| Formula | Space group | System | lab value | Method | Remark | Result |
|---|---|---|---|---|---|---|
| Dy3Fe6Sn2 | No. 229 | - | - | PBE | - | lattice parameter a 9.225 angstrom |
| AlI2Pd4Ti | No. 44 | +2.4% equibiaxial strain in (001), other strain components zero | - | PBE+D3(BJ) | - | mean NN distance 2.647 angstrom; d_min(Pd–first shell) 2.524 angstrom; d_max from Pd to its first coordination shell 2.881 angstrom |
| ordered InGa0.5Al0.5O3 | No. 8 | - | - | LDA | - | formation enthalpy -2.2 eV atom⁻¹ |
| ordered Sn0.375Ge0.625S0.375Se0.625 | - | sheet | - | HSEsol | doubtful | E_vac − E_VBM 5.1 eV |
| F2HNa | No. 166 | - | volume = 11.98 Å³/atom (diffraction) | PET-MAD-S 1.6+D3(BJ) (machine-learned potential) | - | atomic volume 11 A^3/atom |
| F3Y | No. 221 | - | - | HSEsol | - | calculated E_g^dir 9.710 eV |
| Cu2PtRh | No. 156 | - | - | optB88-vdW | doubtful: it includes the strain energy of another functional's geometry | formation enthalpy 0.0 eV atom⁻¹ |
| CGe5Si4Sn2 | No. 156 | - | - | PET-OMat-S (machine-learned potential) | - | G_H 29.50 GPa; Hill Young's modulus E_H 76.68 GPa; C11 93.37 GPa; C12 49.14 GPa; C13 38.27 GPa; C33 141.1 GPa |